{"formula": "hexagonal In2ZnSiO6", "sg": "P-6m2, #187", "xc": "r2SCAN+rVV10", "theoretical band gap E_g [eV]": 0.0}
{"formula": "trigonal TiCaO2S", "sg": "P3m1, #156", "xc": "PBE", "V/N [A^3/atom]": 14}
{"formula": "monoclinic ordered Ga0.5Al1.5O3", "sg": "Cm, #8", "xc": "PBEsol", "electron effective mass m* [m0]": 0.34}
{"formula": "Ni3S2", "sg": "R32", "case": "+3% biaxial strain in the (0001) plane", "xc": "rev-vdW-DF2", "near-Fermi-level density of states (DOS, window half-width ≈ 0.2 eV) [states/eV per atom]": 0.442, "E(ε) − E(0) [meV/atom]": 19.09, "mean in-plane normal stress in the tension-positive convention [GPa]": 7.436}
{"formula": "monoclinic ordered K0.5Na0.5H2N", "sg": "Pm, #6", "case": "at 3 GPa", "xc": "GW (G0W0 from PBEsol)", "theoretical band gap E_g [eV]": 4.5}
{"formula": "trigonal ordered In0.5Ga0.5P", "sg": "P3m1, #156", "xc": "PBEsol", "V/N [A^3/atom]": 23}
{"formula": "hexagonal AlFe3YSi", "sg": "P6_3/mmc, #194", "xc": "PBE", "density [g/cm^3]": 5.853, "nearest-neighbor distance averaged over all atoms [Å]": 2.525, "unit-cell parameter a [Å]": 5.137, "lattice constant c [Å]": 7.734, "mean Fe-site bond distance (CN = 8) [Å]": 2.503}
{"formula": "monoclinic InNa5Se2S2", "sg": "P2_1, #4", "case": "-0.5% uniaxial strain along [001]", "xc": "PBE0@PBE", "theoretical band gap E_g [eV]": 3.4}
{"formula": "tetragonal Al2YInN4", "sg": "P-42m, #111", "xc": "HSE06", "theoretical band gap E_g [eV]": 2.4}
{"formula": "2H-InCuO2", "sg": "P6_3/mmc, #194", "xc": "AM05", "directionally averaged hole effective mass (harmonic mean) [m0]": 2.601}
{"formula": "trigonal Bi3AlIn2", "sg": "P3m1, #156", "xc": "LDA", "V/N [A^3/atom]": 35}
{"formula": "MgGeO2", "sg": "P4/nmm", "case": "on the lattice of MgSnO2", "xc": "rev-vdW-DF2", "nearest-neighbor distance averaged over all atoms [Å]": 2.078, "mean Ge-site bond distance (CN = 4) [Å]": 2.178}
{"formula": "tetragonal LiPO2", "sg": "P4mm, #99", "xc": "r2SCAN", "remark": "doubtful: it includes the strain energy of another functional's geometry", "ΔH_f [eV atom⁻¹]": -1.4}
{"formula": "cubic Si4GeC3", "sg": "P-43m, #215", "xc": "PBE", "V/N [A^3/atom]": 13}
{"formula": "tetragonal FeCo", "sg": "I4_1/amd, #141", "xc": "r2SCAN", "magnetization M [μB/atom]": 2.2, "expt.": "FeCo (Pm-3m): saturation moment per atom 2.4 μB (nearly complete atomic order)"}
{"formula": "WTiO4", "sg": "Cmmm", "case": "+3.6% shear strain between [100] and [001]", "xc": "PBE", "near-Fermi-level density of states (DOS, window half-width ≈ 0.2 eV) [states/eV per atom]": 0.624, "E(ε) − E(0) [meV/atom]": 5.494, "shear stress [GPa]": 4.401}
{"formula": "Ca2FeTaO6", "sg": "P4/mmm", "xc": "LAK", "remark": "doubtful: it includes the strain energy of another functional's geometry", "ΔH_f [eV atom⁻¹]": -2.9}
{"formula": "rhombohedral NiBaSe2", "sg": "R-3m, #166", "case": "+2% biaxial strain in the (0001) plane, other dimensions held", "xc": "optB88-vdW", "magnetization M [μB/atom]": 0.0}
{"formula": "zinc-blende ScN", "xc": "HSE06", "theoretical E_g (direct) [eV]": 3.626, "expt.": "ScN (rock-salt, Fm-3m): smallest direct gap 2.1 eV"}
{"formula": "Ge2SSe", "sg": "P4/mmm", "xc": "PBEsol", "Voigt–Reuss–Hill shear modulus [GPa]": 46.20, "Hill-averaged Young's modulus [GPa]": 112.0, "stiffness matrix element C11 [GPa]": 128.5, "stiffness matrix element C12 [GPa]": 66.72, "stiffness matrix element C13 [GPa]": 1.91, "stiffness matrix element C33 [GPa]": 185.9}
{"formula": "19H-SiC", "sg": "P3m1, #156", "case": "+2.4% biaxial strain in the (0001) plane", "xc": "PBE", "theoretical E_g (direct) [eV]": 3.034, "expt.": "unstrained SiC (3C, F-43m): smallest direct gap 6.0 eV (298 K)"}
{"formula": "orthorhombic ordered In0.75Ga0.25As0.75Sb0.25", "sg": "Amm2, #38", "xc": "PBEsol", "remark": "without LO-TO splitting", "highest-frequency Γ mode without LO–TO splitting [cm⁻¹]": 215}
{"formula": "cubic TlY3P4", "sg": "Pm-3m, #221", "xc": "LDA", "bulk elastic modulus [GPa]": 91}
{"formula": "rhombohedral Sn3MoS8", "sg": "R-3m, #166", "xc": "MACE-MPA-0 (machine-learned potential)", "Voigt–Reuss–Hill shear modulus [GPa]": 21.88, "Hill-averaged Young's modulus [GPa]": 54.04, "stiffness matrix element C11 [GPa]": 70.64, "stiffness matrix element C12 [GPa]": 20.43, "stiffness matrix element C13 [GPa]": 12.74, "stiffness matrix element C33 [GPa]": 72.68}
{"formula": "rhombohedral CsAsF6", "sg": "R-3, #148", "xc": "PBEsol", "theoretical band gap E_g [eV]": 4.9}
{"formula": "AgAlSTe", "sg": "R3m", "xc": "SCAN", "near-Fermi-level density of states (DOS, window half-width ≈ 0.2 eV) [states/eV per atom]": 0.196, "⟨v_F⟩ [10⁵ m/s]": 5.366}
{"formula": "trigonal SnW2TaSe3S5", "sg": "P3m1, #156", "xc": "PBE", "near-Fermi-level density of states (DOS, window half-width ≈ 0.4 eV) [states/eV per atom]": 0.323}
{"formula": "Li2AgSn", "sg": "Fm-3m", "xc": "LDA", "V/N [A^3/atom]": 16, "expt.": "volume 17.68 Å³/atom (diffraction)"}
{"formula": "trigonal ordered Sn0.25Ge0.75", "sg": "P3m1, #156", "case": "+1.6% biaxial strain in the (0001) plane", "xc": "PBEsol+SOC", "V/N [A^3/atom]": 27}
{"formula": "monoclinic MoVZrSi6", "sg": "P2, #3", "case": "+1.6% biaxial strain in the (001) plane, other dimensions held", "xc": "PBEsol", "nearest-neighbor distance averaged over all atoms [Å]": 2.553, "minimum distance from Mo to its nearest neighbors [Å]": 2.561, "longest Mo–X distance (X = first-shell neighbor) [Å]": 2.793}
{"formula": "orthorhombic CoCrP", "sg": "Pmn2_1, #31", "xc": "PBE", "largest atomic spin magnetic moment [μB]": 1.870}
{"formula": "γ-KNO3", "xc": "PBE", "V/N [A^3/atom]": 17, "expt.": "volume 15.92 Å³/atom (diffraction)"}